Formula; Symmetry; Case; Method; Remark; Cell volume per atom [Å3/atom]; experimental value
Cu3Co4Ni5; Pmm2; at 5 GPa; DFT-r2SCAN; -; 11; -
Be2Ge2P3Sb; C2; -; DFT-PBEsol; -; 19; -
ordered In0.5Al0.5N; No. 156; -; PET-OMat-S (machine-learned potential); -; 13; -
Y4As3; R-3m; at 4 GPa; DFT-r2SCAN; -; 25; -
TiS2Br2; No. 12; -; HSE06+D3; -; 25; -
orthorhombic KAlO2; -; +0.8% (001) biaxial strain; DFT-r2SCAN; -; 14; unstrained KAlO2 (Pbca): volume = 14.35 Å³/atom (300 K, diffraction)
SrMg3PbN4; No. 8; +1.5% uniaxial deformation along [001]; DFT-PBEsol; -; 15; -
YAl3B4O12; R32; at 16 GPa; CHGNet 0.3.0 (machine-learned potential); -; 9; YAl3B4O12 (R32) at ambient pressure: volume = 9.03 Å³/atom (diffraction)
Cr5Mn; No. 65; -; DFT-PBEsol; -; 11; -
Ta2WB6; No. 166; -1% uniaxial deformation along [11-20]; PET-OMat-S (machine-learned potential); -; 9; -
Ag2AlGaO4; R-3m; -; GAM; -; 12; -
SbS2; No. 12; initialized in the C2 phase; rev-vdW-DF2; -; 23; -
Au6PbBi; No. 25; -; PET-MAD-S 1.6 (machine-learned potential); doubtful: it relaxed to a cell whose proportions differ from the given one's by over 8%; 21; -
Hf2ZnNi3Al2; P3m1; -; DFT-r2SCAN; -; 15; -
ordered Sn0.5Si0.5N; No. 46; -; DFT-r2SCAN; -; 13; -
TiCo6Si5; Cmmm; -; DFT-r2SCAN; doubtful; 11; -